According to SevenNet-l3i5 (machine-learned potential), AlFe2Mn (I4/mmm, tetragonal) (+0.75% equibiaxial strain in (100)) has a cell volume per atom of 12 Å³/atom.
According to PBEsol, alpha-NaS (+3% axial strain in the [11-20] direction) has a cell volume per atom of 22 Å³/atom. Experiment gives unstrained NaS (R-3m) a volume of 26.23 Å³/atom (diffraction).
At the PET-OMat-S (machine-learned potential) level, In6AlN2As5 (Cm) shows a cell volume per atom of 24 Å³/atom.
According to PBE, WHfCAl (R3m, rhombohedral) has a cell volume per atom of 15 Å³/atom.
According to PET-OMat-S (machine-learned potential), MoCr2O9 (Cmmm, orthorhombic) has a cell volume per atom of 14 Å³/atom.
According to PET-OMAD-S (machine-learned potential), L12 AuAg3 has a cell volume per atom of 17 Å³/atom.
At the PBE+U level, PbNi3TeO8 (Fdd2, orthorhombic) shows a cell volume per atom of 14 Å³/atom.
At the PBEsol level, GePb2 (I-4m2, tetragonal) shows a cell volume per atom of 35 Å³/atom.
At the PBEsol level, Pb2SnSeTe2 (P-3m1, trigonal) (+2.4% axial strain in the [11-20] direction) shows a cell volume per atom of 31 Å³/atom.
According to vdW-DF-cx, SnGe (F-43m, cubic) has a cell volume per atom of 30 Å³/atom.
According to PET-OMat-S (machine-learned potential), Ta2NbTiSi8 (C222, orthorhombic) (-3.6% equibiaxial strain in (010)) has a cell volume per atom of 14 Å³/atom.
At the PW91 level, Ni2Pd2SiGe3 (Pm, monoclinic) (+2% equibiaxial strain in (001)) shows a cell volume per atom of 15 Å³/atom.
At the CHGNet 0.3.0 (machine-learned potential) level, cubic MoSrO3 shows a cell volume per atom of 14 Å³/atom.
At the PBEsol level, ZnCdMg2S4 (P4mm, tetragonal) shows a cell volume per atom of 18 Å³/atom.
At the rSCAN level, Au (Im-3m) shows a cell volume per atom of 18 Å³/atom. In the lab, Au (Fm-3m) shows a volume of 16.88 Å³/atom (293 K, diffraction).
At the r2SCAN+D3(BJ)-ATM level, KF (Fm-3m) (-1% uniaxial strain along [001]) shows a cell volume per atom of 18 Å³/atom. In the lab, unstrained KF (Fm-3m) shows a volume of 19.11 Å³/atom (diffraction).